{"formula": "Cu2ZrTe3", "sg": "P21/m", "xc": "r2SCAN+rVV10", "volume [Å³/atom]": 26}
{"formula": "LiCm2OsO6", "sg": "P21/c", "xc": "r2SCAN", "volume [Å³/atom]": 12}
{"formula": "Rb3Ce2PuTe6", "sg": "C2/m", "xc": "r2SCAN+rVV10", "volume [Å³/atom]": 39}
{"formula": "ZrAg4", "sg": "Pnma", "xc": "r2SCAN", "volume [Å³/atom]": 18}
{"formula": "DyIrF7", "sg": "P21", "xc": "r2SCAN", "volume [Å³/atom]": 14}
{"formula": "ThMgHg", "sg": "P-62m", "xc": "r2SCAN", "volume [Å³/atom]": 26}
{"formula": "Al(OH)2Cl·2H2O", "sg": "C2/c", "xc": "r2SCAN+rVV10", "volume [Å³/atom]": 10, "expt.": "volume = 10.30 Å³/atom (296 K, diffraction)"}
{"formula": "Cd5MnBr12", "sg": "C2/m", "xc": "r2SCAN+U+rVV10", "volume [Å³/atom]": 28}
{"formula": "KNaNp2Br8", "sg": "P-1", "xc": "r2SCAN+U", "volume [Å³/atom]": 37}
{"formula": "Pd4CuAu", "sg": "P4/mmm", "xc": "r2SCAN", "volume [Å³/atom]": 15}
{"formula": "Li4Ce3YSe8", "sg": "R-3m", "xc": "r2SCAN", "volume [Å³/atom]": 25}
{"formula": "SrHg2", "sg": "Imma", "xc": "r2SCAN", "volume [Å³/atom]": 29, "expt.": "volume = 26.81 Å³/atom (diffraction)"}
{"formula": "C17H16O4", "sg": "P1", "xc": "r2SCAN+rVV10", "volume [Å³/atom]": 9, "expt.": "volume = 9.29 Å³/atom (273 K, diffraction)"}
{"formula": "NaCoS2", "sg": "P-3m1", "xc": "r2SCAN", "volume [Å³/atom]": 16}
{"formula": "Cs3ScPo3", "sg": "C2/m", "xc": "r2SCAN+rVV10", "volume [Å³/atom]": 51}
{"formula": "WTeSe", "sg": "P-3m1", "xc": "r2SCAN+rVV10", "volume [Å³/atom]": 23}